Simulation summary

| formula | space group | case | theory | result | experimental value |
|---|---|---|---|---|---|
| CoFePdNi | P2/m | - | WC | magnetization M 1.39 μ_B/atom | Fe0.25Co0.25Ni0.25Pd0.25 (alloy, Fm-3m): saturation moment per atom 1.458 μB (50 K, isothermal magnetization curve) |
| ordered Zr₀.₅Ti₀.₅Si | Pmm2 | under 6 GPa pressure | PET-MAD-S 1.6 (machine-learned potential) | average volume per atom 15.8 Å3/atom | - |
| Bi₂Sb₂SeTe₅ | Cm | - | r2SCAN+D3(BJ) | length of lattice vector a 7.445 Å; unit-cell parameter b 4.299 Å; unit-cell parameter c 20.60 Å; mass density 6.994 g cm⁻³; mean distance to the closest neighbouring atom 3.022 Å; cell angle beta (conventional cell) 96.93 ° | - |
| La₄Ni₄Ge₂AsP | Imm2 | uniaxially strained by +0.8% along [010] | r²SCAN | longest P bond length in the first coordination shell 2.324 Å; average transverse strain -0.203 % | - |